With PET-MAD-S 1.6 (machine-learned potential), we obtain for ordered In0.5Ga0.5S [P4/mmm, #123] (remark: without LO-TO splitting) an ω_max(Γ) of 234 cm^-1. With SevenNet-l3i5 (machine-learned potential), we obtain for LaAl2Ga2 [P-3m1] (remark: without LO-TO splitting) an ω_max(Γ) of 240 cm^-1. Calculations on HfC (hafnium carbide) [P63mc, #186] with GGA-PBEsol (remark: without LO-TO splitting) yield an ω_max(Γ) of 665 cm^-1. With MACE-MPA-0 (machine-learned potential), we obtain for hcp Cd [P63/mmc] (+2% biaxial strain in the (0001) plane) (remark: without LO-TO splitting) an ω_max(Γ) of 100 cm^-1. Calculations on ordered Ge0.75Si0.25 [P-4m2, #115] (-1% (100) biaxial strain) with GFN1-xTB (tight binding) (remark: without LO-TO splitting) yield an ω_max(Γ) of 332 cm^-1. Calculations on CHf3N2 [P-3m1, #164] with PET-OMAD-S (machine-learned potential) (remark: without LO-TO splitting) yield an ω_max(Γ) of 629 cm^-1. Calculations on InP (indium phosphide) (-0.5% (001) biaxial strain) with PBEsol+D3(BJ) (remark: without LO-TO splitting) yield an ω_max(Γ) of 314 cm^-1. When unstrained InP (zinc blende (B3), F-43m) is measured, the highest zone-centre phonon is 306.9 cm⁻¹ (confocal micro-Raman). Calculations on WS2 (tungsten disulfide) [P63/mmc, #194] (+3% (0001) biaxial strain, out-of-plane dimension fixed) with PBE+D3(BJ) (remark: without LO-TO splitting) yield an ω_max(Γ) of 422 cm^-1. In experiments on unstrained WS2 (P63/mmc), the highest zone-centre phonon is 438.3 cm⁻¹ (powder, 300 K, infrared reflectance).